Calculated properties

1. CsRb2NiF5 (P4/mbm): PBE+U largest atomic spin magnetic moment 1.780 μ_B
2. W3MoSe3Te5 (Pm), under uniaxial strain of -0.8% in the [010] direction: LDA mean atomic volume 23.0 Å3/atom
3. Ga2PAs (P3m1): GGA-PBE average electron effective mass 0.08 m_0
4. MnC2O6 (P2_1/c), ↑↓↑↓ spin stacking of (001) planes: PBE+D3(BJ) largest atomic spin magnetic moment 2.882 μ_B, energy referenced to the solution from a ferromagnetic initial guess -14.73 meV per Mn atom
5. anti-CdCl2-type Cs2O (R-3m), -1.2% biaxial strain in the (0001) plane: r²SCAN+D3(BJ) minimum optical phonon frequency ω_min at the Γ point (imaginary modes negative) 52.68 cm⁻¹, one-third of the trace of the high-frequency dielectric tensor 4.122, long-wavelength refractive index n∞ averaged over polarisation directions 2.030
6. Zr2AlS3 (P-3m1), external pressure of 0.5 GPa: PBE+rVV10L density of states within about 0.2 eV of the Fermi energy 0.335 states/eV per atom
7. Cd4S3Se (P-43m), under uniaxial strain of -2% in the [110] direction: PET-OMAD-S (machine-learned potential) elastic strain energy 1.467 meV per atom, applied uniaxial stress (σ > 0 for tension) -0.926 GPa
8. antifluorite magnesium stannide (Fm-3m): LDA longitudinal wave speed cL in a polycrystal 4.893 km s⁻¹, polycrystalline transverse sound velocity 2.809 km s⁻¹, Debye temperature from elastic wave velocities 317.9 K; vs experiment: Debye temperature = 340 K (from elastic constants, from measured elastic constants)